Simulation summary

crystal	space group	case	functional	remark	top optical phonon [cm⁻¹]	expt.
AlB2-type ScB$_2$	-	(0001) in-plane biaxial strain of +0.8%	PET-OMat-S (machine-learned potential)	without LO-TO splitting	737	-
PdS$_2$Cl$_6$	P-1	at 1 GPa	r2SCAN+D3(BJ)	doubtful: it relaxed to a cell whose proportions differ from the given one's by over 8%; without LO-TO splitting	499	-
H3SBr	R3m	-3% uniaxial strain along [1-100]	r2SCAN+D3(BJ)	doubtful: it relaxed to a cell whose proportions differ from the given one's by over 8%; without LO-TO splitting	2167	-
SrGeF$_6$	Fm-3m	(111) in-plane biaxial strain of +2.4%	DFT-r2SCAN	without LO-TO splitting	654	-
WNbZrSnS$_8$	P-1	-	GFN1-xTB (tight binding)	without LO-TO splitting	364	-
MgYNiCu	F-43m	-	MACE-MPA-0 (machine-learned potential)	without LO-TO splitting	208	-
Mg$_2$InHf$_3$Ir$_6$	Immm	-	PET-OMat-S (machine-learned potential)	without LO-TO splitting	306	-
Sc$_2$O$_3$	R-3	-	DFT-PBEsol	without LO-TO splitting	647	Sc2O3 (Ia-3): highest zone-centre phonon = 669 cm⁻¹ (powder, Raman)
HgSnN2	I-42d	on the lattice of CdSnN2	optB88-vdW	without LO-TO splitting	630	-
SOCl2	P21/m	at 4 GPa	r2SCAN+D3(BJ)	without LO-TO splitting	1250	-
Al$_4$AsS$_3$	I4/mmm	ε_[001] = +2.4%, uniaxial	HSEsol	without LO-TO splitting	310	-
SrAl$_2$Te$_4$	P4/nbm	(110) in-plane biaxial strain of -1%	DFT-PBEsol	without LO-TO splitting	363	-
VSnO$_2$	R-3m	-	HISS	without LO-TO splitting	627	-
Hf2TiRh9	P-3m1	-	DFT-r2SCAN	without LO-TO splitting	243	-
Li$_4$CuBr$_5$	R3m	-	DFT-r2SCAN	without LO-TO splitting	372	-
ZnNbPt$_2$	P4/mmm	-	PET-OMAD-S (machine-learned potential)	without LO-TO splitting	222	-